First-principles data

BiSbSe3 (C2/m, no. 12) / PBE+D3(BJ) / mean first-shell distance at the Se site 2.904 angstrom
ZrGeO4 (I-4m2) / PBE+U / average volume per atom 13.1 Å³ per atom [observed: ZrGeO4 (I41/a): volume 10.41 Å³/atom (diffraction)]